First-principles data

Compound; Symmetry; System; Functional; Calculated min. direct gap [eV]; observed
trigonal MgCd2S3; P-3m1; -; LDA (VWN); 1.230; -
CuAu-ordered CuInTe2; P-4m2; -; HSE12s; 0.921; CuInTe2 (I-42d): band gap 1.06 eV
cubic CsRbV2N4; F-43m; -2% [110] uniaxial strain; DD-RSH-CAM; 1.361; -
I8BrCl3; P1; -; HSE06+D3(BJ); 2.415; -
orthorhombic Pb2SeTe; Pmmn; -; HSE06; 0.398; PbSe0.5Te0.5 (alloy, Fm-3m): band gap 0.3 eV (300 K, optical gap)
monoclinic Pb3Hg2Se3Te2; Cm; in the unit cell of Cd3Hg2Se3Te2; HSE06; 1.562; -
CsKRb2Mg4P4; I4mm; -; PBE0; 2.984; -
orthorhombic InAl3P3As; Amm2; -; HSE06; 1.809; -